formula & symmetry & system & functional & remark & result & experiment \\
\hline
PbGeSTe & R3m, no. 160 & - & PBEsol & - & formation energy -0.29 eV per atom & - \\
Ti$_{6}$BSi$_{2}$ & P$\bar{6}$2m, no. 189 & under biaxial strain of +1% in the (0001) plane & PET-OMAD-S (machine-learned potential) & - & V/N 14.4 Å^3/atom & unstrained Ti6BSi2 (P-62m): volume 14.86 Å³/atom (diffraction) \\
rock-salt gadolinium bismuthide & - & under biaxial strain of -1.6% in the (111) plane & PET-OMat-S (machine-learned potential) & - & strain energy 2.936 meV atom⁻¹; average in-plane stress (tensile positive) -0.913 GPa & - \\
FeSi$_{2}$ (iron disilicide) & Fm$\bar{3}$m, no. 225 & - & PBE & - & density 4.758 g/cm³; avg. NN distance r$_{NN}$ 2.333 angstrom; length of lattice vector a 5.388 angstrom; closest interatomic contact involving iron 2.333 angstrom & a = 5.43 Å (γ, cubic CaF2 type, metastable phase); FeSi2 (β, orthorhombic, Cmce): density 4.93 g/cm³ (X-ray) \\
ordered HfSn$_{0.5}$Si$_{0.5}$O$_{4}$ & I$\bar{4}$m2, no. 119 & - & r²SCAN & doubtful & directional harmonic mean hole mass ⟨1/m$_{h}$*⟩⁻¹ 3.707 m_e & - \\
Ti$_{3}$Mo$_{5}$CN$_{7}$ & Cm, no. 8 & under biaxial strain of +3.6% in the (010) plane & PET-OMAD-S (machine-learned potential) & - & V/N 10.3 Å^3/atom & - \\
ordered NbSe$_{0.5}$Te$_{1.5}$ & P3m1, no. 156 & - & PBE+D3(BJ) & - & bulk modulus K 43 GPa & - \\
Ga$_{7}$N$_{2}$P$_{5}$ & R3m, no. 160 & under biaxial strain of +1% in the (0001) plane & PET-OMat-S (machine-learned potential) & - & V/N 18.5 Å^3/atom & - \\